First-principles data

Task: estimate the PBEsol+U result for RbKMnF4 in I4mm (+3% biaxial strain in the (100) plane).
Answer: computed band gap 2.83 eV

Q: What does DFT-HSE06 give for a sheet of InScSTe2?
A: The computed band gap is 0.84 eV.

Task: estimate the DFT-HSE06 result for tetragonal TiO₂ in P4₂/nmc, No. 137 (external pressure of 8 GPa).
Answer: computed band gap 3.96 eV
Measurements on TiO2 (phase not stated) at ambient pressure find a band gap of 3.05 eV (at T above 800 K).

Task: estimate the DFT-HSE06 result for AlIn3N4 in Cm.
Answer: computed band gap 1.43 eV

Task: estimate the DFT-r2SCAN result for orthorhombic YNiC₂ in Amm2, No. 38 (-2% (001) biaxial strain).
Answer: computed band gap 0.00 eV

Task: estimate the DFT-PBE result for MgO (biaxially strained by +2.4% in the (111) plane, cell otherwise fixed).
Answer: computed band gap 3.94 eV
When unstrained MgO (Fm-3m) is measured, the band gap is 7.77 eV (reflectance).

Task: estimate the DFT-HSE06 result for monoclinic ordered Cd₀.₂₅Zn₀.₇₅Te in Pm, No. 6.
Answer: computed band gap 2.00 eV

Task: estimate the DFT-PBE result for Rb5AuSe3 in P-62m.
Answer: computed band gap 0.63 eV

Task: estimate the GW (G₀W₀@LDA) result for cubic Li₂O in Fm3̄m, No. 225 (external pressure of 12 GPa).
Answer: computed band gap 8.08 eV
Experimentally, Li2O (Fm-3m) at ambient pressure has a band gap of 8.0 eV.

Task: estimate the GW (G₀W₀@PBE) result for 3C-SiC ([001], [110] shear strain component = +2.4%).
Answer: computed band gap 2.11 eV
Measurements on unstrained SiC (3C, F-43m) find a band gap of 2.23 eV.

Q: What does DFT-r2SCAN give for orthorhombic HfZrCrN₃ in Imm2, No. 44 (external pressure of 8 GPa) (remark: doubtful)?
A: The computed band gap is 0.00 eV.

Task: estimate the WC result for trigonal NbMoN₂ in P3̄m1, No. 164 (+1% (112̄0) biaxial strain).
Answer: computed band gap 0.00 eV

Q: What does DFT-HSE06 give for Pb5SeTe4 in I4/mmm?
A: The computed band gap is 0.78 eV.

Task: estimate the DFT-PBEsol result for monoclinic PbSi₂Ge₃ in Cm, No. 8 (+1.5% (100) biaxial strain).
Answer: computed band gap 0.00 eV

Q: What does DFT (LDA) give for C40 CrSi₂?
A: The computed band gap is 0.31 eV.
In the lab, it shows a band gap of 0.35 eV (C40, thermal gap, resistivity and Hall effect).

Task: estimate the DFT-PBEsol result for BaSrTi2O6 in Amm2.
Answer: computed band gap 1.96 eV
When Ba0.5Sr0.5TiO3 (alloy, Pm-3m) is measured, the optical gap is 3.05 eV (film, spin-coated at 5500 rpm on Si(100), annealed 850 C, reflectance Tauc plot).

Task: estimate the MS2 result for h-BN in P63/mmc.
Answer: computed band gap 3.95 eV
In experiments on it, the band gap is 6.4 eV (hexagonal, approximate).

Q: What does B3LYP give for tetragonal ordered InOBr₀.₅I₀.₅ in P4mm, No. 99 (using the Bi₂O₂BrI cell parameters)?
A: The computed band gap is 1.01 eV.

Task: estimate the DFT-HSE06 result for LaNbO4 in I41/a (+1% biaxial strain in the (001) plane).
Answer: computed band gap 5.72 eV
When unstrained LaNbO4 (monoclinic fergusonite, C2/c) is measured, the band gap is 4.35 eV (powder, UV-vis diffuse reflectance).

Task: estimate the DFT-r2SCAN result for B1 CaS (external pressure of 2 GPa).
Answer: computed band gap 2.74 eV
When CaS (NaCl type, Fm-3m) at ambient pressure is measured, the band gap is 4.43 eV (single crystal, 2 K, indirect, X conduction band to Γ valence band).

Task: estimate the DFT-PBEsol result for cubic Mg₂CeLa in Fm3̄m, No. 225.
Answer: computed band gap 0.00 eV

Q: What does DFT-HSE06 give for orthorhombic BaPbTi₂O₆ in Amm2, No. 38 (external pressure of 9 GPa)?
A: The computed band gap is 3.13 eV.

Q: What does DFT (LDA) give for trigonal ordered Mg₀.₅Cd₀.₅S₀.₅Se₀.₅ in P3m1, No. 156?
A: The computed band gap is 1.70 eV.

Q: What does DFT-r2SCAN give for orthorhombic TiSnS₄ in Imma, No. 74 (using the TiSnSe₄ cell parameters)?
A: The computed band gap is 0.00 eV.